Calculated properties

CsGeB3O7 (space group Pna21) by DFT (PBEsol) → formation energy per atom -2.3 eV/atom
AlI3 (aluminum iodide) (space group #14) by r2SCANh → calculated Eg^dir 4.28 eV
orthorhombic silver niobate (space group #57) by optB88-vdW → unit-cell edge length a 5.590 Å, lattice parameter b 5.662 Å, unit-cell edge length c 15.669 Å; vs measured: a = 5.547, b = 5.604, c = 15.642 Å (polycrystal, 295 K, on the paper's own axes)
HfAg (space group #129) by PBE0 → mean atomic volume 20 Å³/atom
tetragonal potassium azide by r2SCAN meta-GGA (remark: of the electrons alone, at long wavelengths) → real part of the refractive index 1.57, birefringence 0.222; vs measured: size of the birefringence 0.14 (at 589 nm, approximate value)
Ta5Ge3 (space group #140) by DFT-LDA → unit-cell edge length a 6.553 Å, unit-cell edge length c 11.867 Å; vs measured: a = 6.599, c = 12.01 Å (α)
tetragonal BaTiO3 (space group P4mm) by revTPSS → unit-cell edge length a 3.985 Å, unit-cell edge length c 4.051 Å; vs measured: a = 3.995, c = 4.033 Å (tetragonal perovskite, powder, XRD Rietveld refinement)
beta-selenium tetrachloride by DFT (PBE) (remark: it relaxed far from the starting structure) → mean atomic volume 36 Å³/atom; vs measured: volume 27.18 Å³/atom (diffraction)